DFT results

Measurements on EuS (Fm-3m) find a saturation moment per atom of 3.42 μB. We ran DFT (PBEsol) on rock-salt europium monosulfide in Fm-3m and found that its net magnetization is 3.46 μ_B/atom. When orthorhombic copper metagermanate in Pmma is calculated with PBEsol+U (remark: on the crystal relaxed again in that, with a U of 7 eV on Cu), the static ε_r is 7.7. Experimentally, KI (Fm-3m) has an electronic permittivity of 2.7. We ran HSE06+D3 on KI in Fm-3m and found that its ε_inf is 2.82. Measurements on Ba (Im-3m) find a shear modulus of 4.86 GPa, a Young's modulus of 12.4 GPa (BCC, 298 K), a Poisson's ratio of 0.28 (bcc, polycrystal, derived from measured elastic moduli), a C11 of 12.6 GPa (single crystal) and a C12 of 8 GPa (single crystal). When barium metal in Im-3m is calculated with optB86b-vdW, the shear modulus (isotropic average) is 6.17 GPa, the polycrystalline Young's modulus E is 15.2 GPa, the aggregate Poisson's ratio is 0.233, the C11 is 12.9 GPa, the C12 is 7.8 GPa and the C13 is 7.8 GPa.